Calculated properties

* SnCuO2 [P4mm]: LDA N(E) within ~0.2 eV of EF 0.492 states/eV per atom, mean magnitude of the group velocity on the Fermi surface 3.068 10⁵ m/s
* hexagonal ScIn2P2Sb [P-6m2], on the lattice of ScIn2P2As: LDA N(E) within ~0.2 eV of EF 0.460 states/eV per atom
* Co3Cu3Ni2 [Pmm2]: LAK N(E) within ~0.2 eV of EF 0.599 states/eV per atom, spin polarization ratio near the Fermi energy -56.52 %, maximum atom-resolved spin moment 1.987 Bohr magnetons
* tetragonal PbCdH4 [P4/mmm]: r2SCAN N(E) within ~0.2 eV of EF 0.079 states/eV per atom
* cubic MnNi2Si [Fm-3m]: PW91 N(E) within ~0.2 eV of EF 0.647 states/eV per atom, mean magnitude of the group velocity on the Fermi surface 4.182 10⁵ m/s, spin polarization ratio near the Fermi energy -27.61 %, maximum atom-resolved spin moment 3.648 Bohr magnetons
* orthorhombic Pt3Pd3GeSi2 [Amm2], -2.4% biaxial strain in the (001) plane: revPBE N(E) within ~0.2 eV of EF 0.201 states/eV per atom
* manganese aluminum boride MAB phase: r2SCAN N(E) within ~0.2 eV of EF 0.316 states/eV per atom, spin polarization ratio near the Fermi energy 49.64 %, maximum atom-resolved spin moment 0.502 Bohr magnetons; vs measured: ordered moment = 0.71 μB (for Mn, at 1.6 K, by neutron diffraction)
* orthorhombic TaOS [Cmmm]: vdW-DF-C09 N(E) within ~0.2 eV of EF 0.487 states/eV per atom
* titanium nitride (TiN), on the lattice of HfN: PBE N(E) within ~0.2 eV of EF 0.549 states/eV per atom, mean magnitude of the group velocity on the Fermi surface 5.750 10⁵ m/s
* beta-diplatinum silicide, -2.4% biaxial strain in the (0001) plane: PBEsol N(E) within ~0.2 eV of EF 0.207 states/eV per atom, elastic strain energy 11.08 meV per atom, mean in-plane normal stress in the tension-positive convention -5.576 GPa
* cubic ordered Hf0.5Zr0.5W2 [F-43m], +3% biaxial strain in the (001) plane: PBE N(E) within ~0.2 eV of EF 0.453 states/eV per atom, elastic strain energy 30.33 meV per atom, mean in-plane normal stress in the tension-positive convention 8.405 GPa
* rhombohedral NaWO2 [R-3m]: PBEsol N(E) within ~0.2 eV of EF 0.220 states/eV per atom, mean magnitude of the group velocity on the Fermi surface 7.224 10⁵ m/s